According to DFT-PBEsol, molybdenum gallium carbide (Mo₅Ga₂C₃) (space group #166) has a ΔE_f of -0.14 eV/atom.
According to DFT (LDA), cadmium hafnium nitride (CdHfN₂) (space group #141) has a ΔE_f of -0.99 eV/atom.
At the DFT-PBEsol level, Mg₂Zn₅STe₆ (space group #8) shows a ΔE_f of -0.55 eV/atom.
At the DFT-PBEsol level, P₂S₂Se (space group #71) shows a ΔE_f of 0.04 eV/atom.
According to DFT-HSE06, HgGeBi₂ (space group #122) (remark: doubtful: it includes the strain energy of another functional's geometry) has a ΔE_f of 0.17 eV/atom.
According to PET-OMAD-S (machine-learned potential), the Au-Cu-In compound Au₂CuIn (space group #225) has a ΔE_f of -0.08 eV/atom.
According to DFT-r2SCAN, Sc6Bi2SbS3 (space group C2/m) has a ΔE_f of -1.47 eV/atom.
At the DFT (LDA) level, the Ni-Cu-Al compound NiCu₁₀Al₃ (space group #156) (remark: doubtful: it includes the strain energy of another functional's geometry) shows a ΔE_f of -0.01 eV/atom.
According to DFT-r2SCAN, zirconium titanium vanadium nitride (ZrTiVN₃) (space group #156) has a ΔE_f of -1.65 eV/atom.
According to TM, aluminum gallium boride (AlGaB₄) (space group #42) (remark: doubtful: it includes the strain energy of another functional's geometry) has a ΔE_f of 0.10 eV/atom.
At the SCAN level, the Zr-Ru-Cd compound Zr₆RuCd₂ (space group #189) (remark: doubtful: it includes the strain energy of another functional's geometry) shows a ΔE_f of -0.24 eV/atom.
According to DFT-PBEsol, the Er-Co-Al-Ga compound ErCoAlGa (space group #36) has a ΔE_f of -0.53 eV/atom.
According to DFT-r2SCAN, PtAuIn3 (space group P2/m) has a ΔE_f of -0.39 eV/atom.
According to DFT-HSE06, K₂HfPoO₆ (space group #225) has a ΔE_f of -1.95 eV/atom.
At the SevenNet-0 (machine-learned potential) level, NaLaTi2O6 (space group P4/mmm) shows a ΔE_f of -3.08 eV/atom.
At the DFT-r2SCAN level, calcium cadmium antimonide (Ca₂CdSb₂) (space group #36) shows a ΔE_f of -0.96 eV/atom.
At the r2SCAN+rVV10 level, the V-Mn-Pd compound V₂MnPd₉ (space group #123) shows a ΔE_f of -0.32 eV/atom.
At the revTPSS level, YAg2In2 (space group I4/mmm) shows a ΔE_f of -0.23 eV/atom.
According to DFT (LDA), Co2AgSi4 (space group R-3m) has a ΔE_f of -0.41 eV/atom.
At the BEEF-vdW level, Cr6WSi (space group Pm-3) shows a ΔE_f of 0.00 eV/atom.
According to DFT-HSE06, LiNbO3-type MgTiO₃ has a ΔE_f of -3.08 eV/atom. Experimentally, MgTiO3 (R-3) has a formation enthalpy of -1570 kJ/mol, or -3.26 eV/atom (298 K, Kubaschewski's thermochemical tables).
At the DFT-r2SCAN level, Ga₃AlN₃Sb (space group #6) shows a ΔE_f of -0.42 eV/atom.
According to BEEF-vdW, the Cu-Cd-Sn compound Cu₄CdSn (space group #12) (remark: doubtful: it includes the strain energy of another functional's geometry) has a ΔE_f of 0.09 eV/atom.
According to PET-OMat-S (machine-learned potential), the La-Ni-Au-In compound La₁₂NiAuIn₄ (space group #189) has a ΔE_f of -0.39 eV/atom.